Simulation summary

| formula | symmetry | experiment | functional | result |
|---|---|---|---|---|
| Li2CaGeO4 | I-42m | - | HSE06 | calculated E_g (direct) 6.22 eV |
| Sr3SnO | P63/mmc | - | an optimally tuned hybrid (PBE-based) | tuned short-range Hartree–Fock exchange fraction 20.6 %; Wannier spread Ω of the orbital used for tuning 5.68 Å² |
| Ca3LaFe8As8(001) slab | P222 | - | r2SCAN | surface energy γ 0.62 J/m² |
| SiCl2 | Cmcm | - | r²SCAN+rVV10 | density ρ 1.91 g/cm³; energy above the lowest-energy combination of other phases 86 meV/atom; cohesive energy of the solid 3.64 eV per atom |
| ZnAlBO4 | Pnma | - | r2SCAN | density ρ 4.52 g/cm³; energy above the lowest-energy combination of other phases 41 meV/atom; cohesive energy of the solid 5.79 eV per atom |
| β-B2O3 | - | B2O3 (phase not stated): band gap = 9.0 eV | PBE0 | calculated E_g 11.39 eV |
| AlOF(001) slab | Pnma | - | r2SCAN | surface energy γ 1.30 J/m² |
| SnNb5S12 | Pmma | - | r²SCAN+rVV10 | heat of formation -1.02 eV per atom |
| Fe2TiGa | Fm-3m | volume = 12.54 Å³/atom (diffraction) | r2SCAN | volume 13.2 Å^3/atom |
| AlSb | P6_3mc | AlSb (zincblende, F-43m): density = 4.22 g/cm³, cohesive energy = 165 kcal/mol | r2SCAN | density ρ 4.19 g/cm³; energy above the lowest-energy combination of other phases -267 meV/atom; cohesive energy of the solid 3.34 eV per atom |
| Co2GeAs5 | C2/m | - | r2SCAN | volume 17.3 Å^3/atom |
| TaPd3Pt4 | I4/mmm | - | r2SCAN | volume 15.3 Å^3/atom |